When Mn4Si in No. 71 is calculated with DFT-r2SCAN, the net spin moment is 0.00 μB per atom.

We ran r2SCAN+rVV10 on KSi2N3 in No. 15 and found that its V/N is 12.1 Å³/atom.

We ran DFT-r2SCAN on LiAl2SbO6 in No. 148 and found that its net spin moment is 0.00 μB per atom.

We ran DFT-r2SCAN on Ta2RhIrSn2 in I-42d and found that its V/N is 19.6 Å³/atom.

When Li4Mg3Hg2 in C2/m is calculated with DFT-r2SCAN, the volumetric mass density is 4.76 g/cc, the cohesive energy is 1.59 eV atom⁻¹ and the electronic density of states at the Fermi level N(EF) is 0.30 per eV per atom.

When LaNi4B in No. 191 (element: H) is calculated with DFT-r2SCAN, the average binding energy per inserted H atom is 0.37 eV.

We ran G0W0@r2SCAN on Tl2PdCl4 in No. 123 (start: r²SCAN) and found that its smallest direct energy gap from single-shot GW with r²SCAN orbitals and eigenvalues is 3.52 eV and its difference between the direct and fundamental band gaps (G0W0 from r2SCAN) is 0.72 eV.

We ran DFT-HSE06 on Pb5Ta2O8I4 in No. 1 and found that its theoretical direct gap Eg^dir is 2.66 eV.

We ran r2SCAN+rVV10 on TeSe in No. 1 and found that its E_f is -0.01 eV atom⁻¹.

When Bi2O3 in Cm is calculated with r2SCAN+rVV10, the net spin moment is 0.00 μB per atom.

We ran r2SCAN+U, with Eu³⁺ and U = 5 eV on aragonite-type EuBO3 (U: 5, valence: 3) and found that its highest filled 4f level in r2SCAN+U is -4.1 eV and its lowest empty 4f level in r2SCAN+U is 1.5 eV.

When Tm3NiGe4 in No. 190 is calculated with DFT-PBE (remark: 4f moments left out), the net spin moment is 0.00 μB per atom.

When Na2BaSi2N4 in No. 5 is calculated with DFT-HSE06, the E_f is -0.87 eV atom⁻¹.

We ran r2SCAN+D4 on PN3S2Cl2F2 in P1 and found that its E_f is -0.62 eV atom⁻¹.

When K3VF6 in R-3m is calculated with r2SCAN+U (remark: the magnetic order is undecided), the largest site-resolved magnetic moment is 1.54 μB, the Js is 0.13 T and the energy change from FM to the most stable non-FM ordering is 0.0 meV per magnetic atom.

When NaFeO2 in No. 227 is calculated with r2SCAN+U, the largest site-resolved magnetic moment is 4.02 μB, the Js is 0.00 T and the energy change from FM to the most stable non-FM ordering is -1.8 meV per magnetic atom. In experiments on NaFeO2 (R-3m), the saturation moment per atom is 1.25 μB (in a saturating field, pulsed-field magnetization to 25 T). In experiments on NaFeO2 (β, Pna21), the ordered moment is 4.2 μB (for Fe, 290 K).

We ran an optimally tuned hybrid on Li7N2Cl in No. 166 and found that its theoretical bandgap energy is 3.07 eV.

When LuYO3 in No. 148 is calculated with DFT-PBE, the volumetric mass density is 7.22 g/cc, the formation energy ΔEcp relative to the most competing phases is 49 meV atom⁻¹ and the cohesive energy is 7.05 eV atom⁻¹.

When MgZnTi2O6 in No. 146 is calculated with DFT-r2SCAN, the V/N is 10.2 Å³/atom.

We ran HSEsol on K2HgSnAs2 in Ibam and found that its volumetric mass density is 5.01 g/cc.

We ran DFT-r2SCAN on LiOsWO6 in No. 163 and found that its net spin moment is 0.00 μB per atom.

When CsTl2NbSe4 in No. 121 is calculated with r2SCAN+rVV10, the E_f is -0.91 eV atom⁻¹.

We ran r2SCAN0 on KNa3Cl4 in No. 221 and found that its theoretical bandgap energy is 7.37 eV.

We ran DFT-PBE on ZrNi2Al3 in No. 191 and found that its volumetric mass density is 5.38 g/cc, its formation energy ΔEcp relative to the most competing phases is 60 meV atom⁻¹, its cohesive energy is 4.92 eV atom⁻¹ and its electronic density of states at the Fermi level N(EF) is 0.41 per eV per atom.

When K2MgFeF6 in No. 123 is calculated with DFT-r2SCAN, the volumetric mass density is 3.42 g/cc, the formation energy ΔEcp relative to the most competing phases is 10 meV atom⁻¹ and the cohesive energy is 4.46 eV atom⁻¹.

We ran DFT-r2SCAN on CsAu2As in No. 62 and found that its E_f is -0.46 eV atom⁻¹.

We ran r2SCANh on LuCd2NbO6 in R3 and found that its theoretical direct gap Eg^dir is 3.89 eV and its volumetric mass density is 7.48 g/cc.

We ran DFT-r2SCAN on LiY2PO6 in No. 14 and found that its E_f is -3.13 eV atom⁻¹.

We ran r2SCAN+rVV10 on BaRuCl6 in No. 166 and found that its volumetric mass density is 3.74 g/cc, its formation energy ΔEcp relative to the most competing phases is 34 meV atom⁻¹ and its cohesive energy is 3.71 eV atom⁻¹.

We ran r2SCAN+rVV10 on Ta4VC5 in C2/m (no spin) and found that its volumetric mass density is 12.94 g/cc, its cohesive energy is 8.36 eV atom⁻¹ and its electronic density of states at the Fermi level N(EF) is 0.34 per eV per atom.

When KInSnS4 in P21/m is calculated with DFT-PBE, the volumetric mass density is 3.44 g/cc, the formation energy ΔEcp relative to the most competing phases is -24 meV atom⁻¹ and the cohesive energy is 3.39 eV atom⁻¹. In the lab, KInSnS4 (trigonal) shows a density of 3.4399 g/cm³ (calculated from X-ray cell).

When TiMo3N3 in No. 221 is calculated with DFT-r2SCAN, the theoretical bandgap energy is 0.00 eV.